DFT results

DFT-PBE gives the (100) surface of Pt4GeSi in C2/m (6.6 Å film) an electron work function of 4.84 eV. DFT-PBE predicts that the (11-20) surface of NiCo2SiGe in P-6m2 (3.8 Å film) has an electron work function of 4.58 eV. DFT-PBE gives the AlNbO$_4$ (100) surface in Cmmm, No. 65 (9.5 Å thick film) an electron work function of 6.63 eV. In the lab, the (001) surface of TiC (Fm-3m) shows a work function of 3.8 eV ((001) face, experiment quoted from Oshima et al.). vdW-DF-C09 gives the rock-salt TiC (001) surface (10.7 Å thick film) an electron work function of 4.63 eV. DFT (LDA) predicts that the TaRu$_2$Al (110) surface in P4/mmm, No. 123 (4.4 Å thick film) has an electron work function of 4.92 eV. DFT-PBE predicts that the TiAl (11-20) surface in P-6m2, No. 187 (8.6 Å thick film) has an electron work function of 3.37 eV. DFT-PBE gives a (001) slab of MnAlGe (~12 Å thick, outermost Al replaced by Mg) an electron work function of 3.64 eV. In experiments on TiN (Fm-3m), the work function is 3.9 eV (device electrode). DFT-PBE predicts that the rock-salt TiN (001) surface (6.4 Å thick film) has an electron work function of 2.92 eV. vdW-DF2 gives the VTiCN (11-20) surface in R3m, No. 160 (8.8 Å thick film) an electron work function of 3.79 eV. DFT-PBE gives a (001) slab of LaC$_2$ (~13 Å thick, outermost C replaced by Ge) an electron work function of 4.99 eV. DFT-PBEsol gives the CoNiAs$_2$ (001) surface in Pnnm, No. 58 (9.1 Å thick film) an electron work function of 5.05 eV. DFT-PBEsol gives the LiSn$_2$As$_2$ (11-20) surface in R-3m, No. 166 (4.0 Å thick film) an electron work function of 4.14 eV. When MoSi2 (I4/mmm) is measured, the work function is 4.5 eV (approximate mid-value of reported values). DFT-HSE06 gives the hexagonal MoSi$_2$ (0001) surface (8.8 Å thick film) an electron work function of 4.25 eV. vdW-DF-cx gives a two-dimensional structure of NiGa$_2$S$_4$ in P-3m1, No. 164 (2-layer) an electron work function of 4.30 eV. DFT-PBEsol predicts that the (001) surface of Zr2Ag in I4/mmm (11.9 Å film) has an electron work function of 3.85 eV. optB86b-vdW predicts that a (001) film of NiCu6 (about 8 Å thick ({311} on the underlying cubic axes), with Ru for the outermost Cu) has an electron work function of 5.05 eV. DFT-PBEsol predicts that a (111) slab of Ag (~9 Å thick, outermost Ag replaced by Pd) has an electron work function of 5.25 eV. DFT-PBEsol predicts that the LaCuGe (11-20) surface in P6$_3$/mmc, No. 194 (6.4 Å thick film) has an electron work function of 3.64 eV. Experiment gives Hf (P63/mmc) a work function of 3.9 eV (commercially pure, 0.2-3% Zr). revPBE predicts that the alpha-Hf (10-10) surface (13.7 Å thick film) has an electron work function of 3.80 eV. DFT-r2SCAN predicts that a (001) slab of Al$_2$Cu (around 13 Å thick, {111} surface in the parent cubic setting, substitutional Ni on the outermost Cu sites) has an electron work function of 4.45 eV. DFT-PBE predicts that a (11-20) film of CoCu (about 7 Å thick) has an electron work function of 4.42 eV. DFT-PBEsol gives the ordered Hf$_{0.5}$Zr$_{0.5}$In (010) surface in P2$_1$/m, No. 11 (4.1 Å thick film) an electron work function of 4.09 eV. DFT-PBE predicts that the NbP (110) surface in I4$_1$md, No. 109 (4.7 Å thick film) has an electron work function of 4.61 eV. DFT-PBE predicts that the β-NiH (110) surface (15.8 Å thick film) has an electron work function of 4.46 eV. DFT (LDA) predicts that a (001) slab of Ba$_2$CuO$_3$ (slab thickness of about 13 Å, indexed in the ordered cell, Ba atoms nearest the surface replaced with Pb) has an electron work function of 4.15 eV. DFT-PBEsol predicts that a sheet of WVSe4 has an electron work function of 5.37 eV. PW91 gives the ordered NiGe$_{0.5}$Si$_{0.5}$ (100) surface in P2$_1$, No. 4 (9.3 Å thick film) an electron work function of 4.48 eV. DFT-PBEsol predicts that the (110) surface of B2 ZrRu in Pm-3m (13.7 Å film) has an electron work function of 4.22 eV. DFT (LDA) predicts that the B1 YS (001) surface (21.8 Å thick film) has an electron work function of 2.79 eV. As measured, CoSi2 (Fm-3m) has a work function of 4.55 eV (polycrystal). rev-vdW-DF2 predicts that the CaF2-type CoSi$_2$ (110) surface (9.4 Å thick film) has an electron work function of 5.07 eV. In experiments on NiSi (Pnma), the work function is 4.84 eV. DFT-PBEsol predicts that the orthorhombic NiSi (100) surface in Pnma, No. 62 (5.1 Å thick film) has an electron work function of 4.94 eV. DFT (LDA) predicts that the ordered Zr$_{1.5}$Ti$_{0.5}$N (010) surface in Amm2, No. 38 (15.4 Å thick film) has an electron work function of 3.64 eV.